crystal; space group; system; functional; remark; result; expt.
Zr3Fe4Sb2; P31m; -; DFT (PBEsol); -; density of states within about 0.4 eV of the Fermi energy 0.913 states/eV per atom; -
Hf3ZrN4; I4/mmm; C substituting for N (next to 5 Hf and 1 Zr), 25% C; DFT (PBE); -; density of states within about 0.4 eV of the Fermi energy 0.264 states/eV per atom; -
Cd₈SeSTe₆; Cm; -; DFT (PBEsol); -; "average distance between Se and its 4 nearest neighbours 2.666 angstrom; average distance between S and its 4 nearest neighbours 2.575 angstrom"; -
AlBP2; R3m; Si substituting for B, 1 in 7; DFT (PBEsol); doubtful; "calculated largest gap near EF 0.346 eV; calculated energy separation between the highest filled and lowest empty states 0.000 eV"; -
Cr₂Ti₂HfZrN₆; C2; -; MACE-MPA-0 (machine-learned potential); -; "Voigt–Reuss–Hill shear modulus 94.94 GPa; E_VRH 249.0 GPa; frequency of the highest optical mode at Γ in the computed cell 589.6 1/cm; formation energy referenced to the Imm2 phases of CrTiZrN₃ and CrTiHfN₃ -1.164 meV/atom; VRH Poisson's ratio 0.311; isotropic aggregate VP 6.760 km/s"; -
Na₂TaO₃; C2/m; cadmium substitutional on sodium (Cd_Na) (site 2 of 3), 1 out of 12; r2SCAN meta-GGA; -; "calculated largest gap near EF 2.678 eV; calculated energy separation between the highest filled and lowest empty states 0.000 eV"; -
Cs₂PbSnI₆; P4/mmm; -; TPSS; -; calculated electronic band gap 0.96 eV; Cs2PbSnI6 (alloy, Pnma): band gap 1.35 eV (film, optical absorption onset)
NaMgF₃; Cmcm; -; DFT (PBEsol); -; ΔEf -3.23 eV atom⁻¹; NaMgF3 (Pnma): formation enthalpy -1702 kJ/mol, or -3.527 eV/atom (powder, 298 K, precipitation calorimetry)